First-principles data

DFT (PBEsol) predicts that Ni substituting for Cu in Cu (space group Fm-3m) (1 in 27) (remark: doubtful) has a ΔE_sub of 0.04 eV.
PBE+D3(BJ) gives Mo2V2Se3Te5 (space group Pm) a density of states within about 0.4 eV of the Fermi energy of 0.488 states/eV per atom.
revTPSS gives NbMo2 (space group P-3m1) (+2.4% in-plane biaxial strain, (0001)-oriented (pseudocubic {111})) a density of states within about 0.4 eV of the Fermi energy of 0.575 states/eV per atom.
PET-OMat-S (machine-learned potential) gives Al2PSb (space group P3m1) a volume per atom of 25.3 Å3/atom.
Experimentally, TiSi2 (Fddd) has a volume of 14.14 Å³/atom (diffraction). SevenNet-0 (machine-learned potential) gives C49 TiSi2 (space group Cmcm) a volume per atom of 14.4 Å3/atom.
DFT (PBE) predicts that ZrTiC2 (space group P4/mmm) has a volume per atom of 11.7 Å3/atom.
DFT (PBE) predicts that Al-site Zn in Ti2NbRu4Al (space group R-3m) (substitution level 1/4) has a cell parameter a of 4.364 Å, a lattice constant c of 21.43 Å, an average distance from the dopant site to its 14 nearest neighbors of 2.840 Å and a relative change in volume per atom of 0.056 %.
DFT-LDA gives a (11-20) film of MgAl (about 9 Å thick ({110} on the underlying cubic axes), with Pb for the outermost Mg) a workfunction of 4.13 eV.
MACE-MPA-0 (machine-learned potential) gives NiFe (space group P-6m2) a formation enthalpy of 0.02 eV/atom.
r2SCAN meta-GGA predicts that Nb-site Mo in AlB2-type NbB2 (space group P6/mmm) (substitution level 1/8) has a ΔE_sub of 1.41 eV.
DFT-LDA gives a neutral vacancy on the Se sublattice (6-fold site) in CuCrSe2 (space group R3m) (28-atom simulation cell) a density of states within about 0.4 eV of the Fermi energy of 0.262 states/eV per atom, a spin polarization P close to the Fermi level of 53.50 %, a net spin magnetization integrated over the cell of 21 Bohr magnetons and a maximum atom-resolved spin moment of 2.741 Bohr magnetons.
r2SCAN meta-GGA predicts that neutral interstitial O in LaAlO3 (space group I4/mcm) (40-atom supercell, referenced to the pure elements) has a formation energy of 2.56 eV.
SCAN predicts that a sheet of ZnI2 (space group P42/nmc) (1 layer) has a conduction band minimum below the vacuum level of 3.04 eV.
Experimentally, WS2 (P63/mmc) has a volume of 17.68 Å³/atom (diffraction). DFT-LDA predicts that 2H-WS2 has a volume per atom of 17.1 Å3/atom.
DFT (PBEsol) gives the (11-20) surface of Si2CGe (space group R3m) (slab thickness = 5.1 Å) a workfunction of 4.79 eV.
DFT (PBE) gives a neutral vacancy on the Sn sublattice in Ti2CSn MAX phase (space group P6_3/mmc) (32-atom supercell, referenced to the pure elements) a formation energy of 1.71 eV.